Computed values

hexagonal CuS [P6$_{3}$mc, hexagonal], (0001) biaxial strain, ε$_{∥}$ = +2.4%, ε$_{⊥}$ = 0 / PBEsol / frequency of the lowest Γ-point optical mode (negative values denote imaginary frequencies): 24.37 cm⁻¹
α-Al$_{4}$SiC$_{4}$ / PBE0 / theoretical band gap: 2.66 eV; vs experimental value: band gap = 2.4 eV (hexagonal, single crystal, UV-Vis-NIR transmittance)
tetragonal Cu$_{2}$PtIn [I4/mmm, tetragonal] / PET-MAD-S 1.6 (machine-learned potential) / second-order elastic constant C$_{44}$: 71.96 GPa / Hill-averaged Poisson ratio: 0.332 / aggregate compressional wave velocity V$_{P}$: 4.152 km/s / polycrystalline shear wave velocity: 2.083 km/s / Debye temperature from elastic constants: 284.5 K
HfSn2S6 [R-3] / optB88-vdW (remark: without LO-TO splitting) / highest-frequency Γ mode without LO–TO splitting: 317 cm⁻¹
monoclinic CuAgGa$_{2}$Br$_{8}$ [C2, monoclinic] / r2SCAN / density: 4.130 g/cm3 / mean nearest-neighbour distance: 2.387 angstrom / unit-cell edge length a: 8.431 angstrom / b-axis length: 10.66 angstrom / lattice parameter c: 8.498 angstrom / interaxial angle β in the conventional cell: 90.05 °
Au [Fm-3m], +3% biaxial strain in the (111) plane / N12 / theoretical band gap: 0.00 eV; vs experimental value: unstrained Au (Fm-3m): band gap = 0 eV (a metal, no gap)
trigonal In$_{2}$AlAs$_{3}$ [P$\bar{3}$m1, trigonal] / LDA (remark: doubtful) / D(E) averaged from about 0.2 eV below to about 0.2 eV above E$_{F}$: 0.483 states/eV per atom
tetragonal La$_{2}$PTe [P4/mmm, tetragonal] / PET-OMat-S (machine-learned potential) / second-order elastic constant C$_{44}$: 18.80 GPa / Hill-averaged Poisson ratio: 0.287 / aggregate compressional wave velocity V$_{P}$: 4.314 km/s / polycrystalline shear wave velocity: 2.360 km/s / Debye temperature from elastic constants: 249.7 K
MgScPtAu [F-43m] / r2SCAN / D(E) averaged from about 0.2 eV below to about 0.2 eV above E$_{F}$: 0.462 states/eV per atom / mean Fermi velocity ⟨v$_{F}$⟩: 8.430 10⁵ m/s / isotropic shear modulus μ (Hill approximation): 39.46 GPa / E$_{Hill}$: 107.0 GPa / second-order elastic constant C$_{11}$: 155.2 GPa / second-order elastic constant C$_{12}$: 106.8 GPa
tetragonal BaCuSn$_{3}$ [I4mm, tetragonal], biaxial ε$_{∥}$ = -0.5%, (100) plane / PBEsol / D(E) averaged from about 0.2 eV below to about 0.2 eV above E$_{F}$: 0.270 states/eV per atom / strain-induced change in total energy: 0.389 meV per atom / half-trace of the in-plane stress tensor (compression negative): -0.406 GPa
trigonal Na$_{2}$LaAgI$_{6}$ [P$\bar{3}$m1, trigonal] / r2SCAN / density: 3.008 g/cm3 / mean nearest-neighbour distance: 3.039 angstrom / unit-cell edge length a: 9.381 angstrom / lattice parameter c: 7.635 angstrom / average distance from the Na site to its 12 nearest neighbors: 5.009 angstrom
TlCdInI2Br4 [C2] / HSE06 / avg. distance from Br to its 2 NNs: 2.760 angstrom / avg. distance from I to its 2 NNs: 2.934 angstrom
hexagonal Mo$_{4}$AlSiN$_{2}$ [P$\bar{6}$m2, hexagonal], lattice parameters set to Ti$_{4}$AlSiN$_{2}$ values / r2SCAN / theoretical band gap: 0.00 eV
rhombohedral MgBi$_{2}$HfO$_{6}$ [R3, rhombohedral], [11$\bar{2}$0], [0001] shear strain component = +4.5% / PBEsol / strain-induced change in total energy: 3.839 meV per atom / shearing stress (τ): 2.029 GPa
orthorhombic RuIr$_{5}$ [Cmmm, orthorhombic], biaxial ε$_{∥}$ = +1%, (001) plane / PBEsol / V/N: 14.1 Å^3/atom
hexagonal Pd2Ge [P-62m] / BEEF-vdW / E$_{f}$: -0.50 eV per atom
cubic VMnIn$_{2}$ [F$\bar{4}$3m, cubic] / MACE-MPA-0 (machine-learned potential) (remark: without LO-TO splitting) / highest-frequency Γ mode without LO–TO splitting: 164 cm⁻¹
tetragonal CrWCu$_{2}$Al$_{2}$ [P4mm, tetragonal] / BEEF-vdW / D(E) averaged from about 0.4 eV below to about 0.4 eV above E$_{F}$: 0.462 states/eV per atom / formation energy referenced to the P4/nmm phases of CrCuAl and WCuAl: 0.170 meV per atom
rhombohedral ZnRhF$_{6}$ [R$\bar{3}$, rhombohedral] / AM05 / magnetic moment per atom: 0.13 Bohr magnetons per atom
monoclinic InSeI [C2/m, monoclinic] / SevenNet-l3i5+D3(BJ) (machine-learned potential) (remark: doubtful: it relaxed to a cell whose proportions differ from the given one's by over 8%; without LO-TO splitting) / highest-frequency Γ mode without LO–TO splitting: 208 cm⁻¹
trigonal ordered Sn$_{1.5}$Si$_{1.5}$Pb [P3m1, trigonal] / r2SCAN (remark: without LO-TO splitting) / highest-frequency Γ mode without LO–TO splitting: 327 cm⁻¹
orthorhombic SO$_{2}$ [Ama2, orthorhombic] / r2SCANh / theoretical min. direct gap: 6.010 eV
tetragonal YPt$_{2}$Zn [P4/mmm, tetragonal] / PBEsol / V/N: 17.1 Å^3/atom
tetragonal PtIn$_{2}$ [I4/mcm, tetragonal], lattice parameters set to RhIn$_{2}$ values / PBEsol / resistivity ρ at 300 K: 17.9 μΩ-cm
tetragonal RbNa$_{2}$TaSe$_{4}$ [I$\bar{4}$2m, tetragonal], at a pressure of 4 GPa / LC-ωPBE+SOC / theoretical band gap: 7.43 eV
rhombohedral Sr$_{3}$VPO$_{8}$ [R3m, rhombohedral] / HSE06 / unit-cell edge length a: 5.523 angstrom / lattice parameter c: 19.95 angstrom / density: 4.469 g/cm3 / mean nearest-neighbour distance: 1.814 angstrom / minimum first-shell distance around V: 1.667 angstrom / distance from V to its farthest first-shell neighbor: 1.696 angstrom
cubic Bi$_{3}$FeO [Pm$\bar{3}$m, cubic], lattice parameters set to Bi$_{3}$GaO values / TPSS / theoretical band gap: 0.00 eV
trigonal Ca$_{3}$SrNb$_{2}$O$_{9}$ [P$\bar{3}$m1, trigonal] / r2SCAN+rVV10 (remark: doubtful) / hole effective mass (harmonic mean over directions): 1.859 m_e
trigonal Li$_{2}$SrCaAs$_{2}$ [P$\bar{3}$m1, trigonal] / PBEsol / Debye temperature from elastic constants: 368.1 K
monoclinic Lu$_{2}$C$_{3}$N$_{6}$ [C2/m, monoclinic] / r2SCAN / average distance from the Lu site to its 7 nearest neighbors: 2.377 angstrom
rhombohedral CuGeSbTe [R3m, rhombohedral], [0001], [11$\bar{2}$0] shear strain component = +3.6% / HSE06 / D(E) averaged from about 0.2 eV below to about 0.2 eV above E$_{F}$: 0.093 states/eV per atom / strain-induced change in total energy: 2.644 meV per atom / shearing stress (τ): 0.863 GPa
monoclinic La$_{6}$N$_{4}$SeS [C2/m, monoclinic] / PBEsol / E$_{f}$: -1.65 eV per atom